ordered Al0.5Ga0.5N (#156) by MACE-MPA-0 (machine-learned potential) -> incompressibility 169 GPa
SnSi3O8 (C2) by DFT-PBEsol -> cell volume per atom 15.6 Å³/atom
MgRuSb2 (#160) by r2SCAN+rVV10 -> theoretical bandgap 0.00 eV
ZrPdSi2 (Pmc21) by PET-MAD-S 1.6 (machine-learned potential) -> incompressibility 130 GPa
AgCuHg (#74) by r2SCAN+rVV10 -> theoretical bandgap 0.00 eV
BaAg2ZrTe4 (#35), +3% uniaxial strain along [100] by SevenNet-l3i5 (machine-learned potential) -> frequency of the lowest Γ-point optical mode (negative values denote imaginary frequencies) 27.15 1/cm
BaCaHf2O6 (P4/mmm) by DFT-PBEsol -> theoretical minimum direct energy gap 3.961 eV
ThCr2Si2-type Co2TlS2 (I4/mmm) by DFT-PBEsol -> DOS within ~0.2 eV of E_F 0.640 states/eV per atom, spin polarization near the Fermi level 32.48 %, max. atomic spin moment m_s 0.821 Bohr magnetons; vs measured: ordered moment = 0.82 μB (for Co, saturated moment per Co)
ordered In0.5Al0.5 (#166), at 4 GPa by RPBE -> theoretical bandgap 0.00 eV
Sc2In3GaN6 (#8) by DFT (LDA) -> theoretical bandgap 1.03 eV
Hg3SSe2 (I-4m2) by Stillinger-Weber (force field) -> frequency of the lowest Γ-point optical mode (negative values denote imaginary frequencies) 54.64 1/cm
ordered Ge0.5Sn0.5F2 (#129) by rev-vdW-DF2 -> crystal density 4.859 g/cm³, mean nearest-neighbor separation 2.181 angstrom, cell parameter a 4.396 angstrom, length of lattice vector c 9.456 angstrom, mean distance between the germanium site and the 4 closest atoms 2.232 angstrom
Sc4AlGaN6 (C2/m) by DFT (LDA) (remark: doubtful) -> effective mass of electrons 0.37 mₑ
cubic double perovskite barium yttrium niobate by DFT (LDA) -> frequency of the lowest Γ-point optical mode (negative values denote imaginary frequencies) -111.6 1/cm
ordered W0.5Mo0.5STe (#8), +1.5% biaxial strain in the (100) plane by rev-vdW-DF2 -> cell volume per atom 22.7 Å³/atom
K8CrO6 (#185) by PBE+U -> formation enthalpy -1.59 eV per atom
CsCeO2 (#123), -1% uniaxial strain along [001] by DFT (LDA) -> avg. Fermi velocity v_F 1.110 10⁵ m/s, max. atomic spin moment m_s 0.215 Bohr magnetons, strain energy per atom 0.408 meV per atom, σ (uniaxial, tension positive) -0.435 GPa
lanthanum chromium triantimonide (#57) by DFT-PBE -> cell volume per atom 25.9 Å³/atom
MgSnN2 (P3m1), on the lattice of MgGeN2 by PET-OMAD-S (machine-learned potential) -> frequency of the lowest Γ-point optical mode (negative values denote imaginary frequencies) 94.59 1/cm
2H-zinc monosulfide, +1% biaxial strain in the (0001) plane by DFT-PBE -> cell volume per atom 20.4 Å³/atom; vs measured: unstrained ZnS (P63mc): volume = 19.81 Å³/atom (diffraction)
KO3Br (#160) by DFT-PBEsol -> frequency of the lowest Γ-point optical mode (negative values denote imaginary frequencies) 96.31 1/cm, one-third of the trace of the high-frequency dielectric tensor 3.056, n_avg (long-wavelength limit, mean over directions) 1.748, birefringence (n_e − n_o) -0.145; vs measured: refractive index = 1.54 (rhombohedral, single crystal, at 589 nm, along c)
MgSn3O4 (#8), +2.4% uniaxial strain along [001] by PBE+D3(BJ) (remark: without LO-TO splitting) -> maximum zone-center phonon frequency (no LO-TO splitting) 555 1/cm
CuPt-ordered In0.5Ga0.5As, -1% biaxial strain in the (0001) plane by DFT-PBE -> frequency of the lowest Γ-point optical mode (negative values denote imaginary frequencies) 47.81 1/cm
IrPt (#166) by revTPSS -> DOS within ~0.2 eV of E_F 1.286 states/eV per atom, avg. Fermi velocity v_F 4.956 10⁵ m/s, structural energy difference relative to the Cmmm form -146.4 meV per atom
LaSnAlTiO6 (#216), +2% uniaxial strain along [111], other dimensions held by DFT-PBE -> mean nearest-neighbor separation 2.005 angstrom, smallest first-neighbour distance of aluminum 1.888 angstrom, d_max from Al to its first coordination shell 1.973 angstrom
Ni2Sb3O7 (#36) by PBE+U -> max. atomic spin moment m_s 1.760 Bohr magnetons
LiBiTi2O6 (#146) by DFT (r2SCAN) -> directionally averaged hole effective mass (harmonic mean) 2.145 mₑ
HfZr2O6 (C2), +2.4% uniaxial strain along [100], other dimensions held by PET-OMat-S (machine-learned potential) -> strain energy per atom 3.527 meV per atom, σ (uniaxial, tension positive) 1.950 GPa
FeCoTi4O8 (F-43m) by PET-OMat-S (machine-learned potential) -> frequency of the lowest Γ-point optical mode (negative values denote imaginary frequencies) 136.1 1/cm
Ba2AlSbO6 (#123) by MACE-MPA-0 (machine-learned potential) -> incompressibility 133 GPa
SnSi5C6 (#8), +2.4% biaxial strain in the (001) plane, other dimensions held by DFT-PBEsol -> mean nearest-neighbor separation 1.924 angstrom, smallest first-neighbour distance of silicon 1.850 angstrom, d_max from Si to its first coordination shell 2.007 angstrom
GeTaP2Cl (Ima2) by DFT-PBEsol -> formation enthalpy -0.19 eV per atom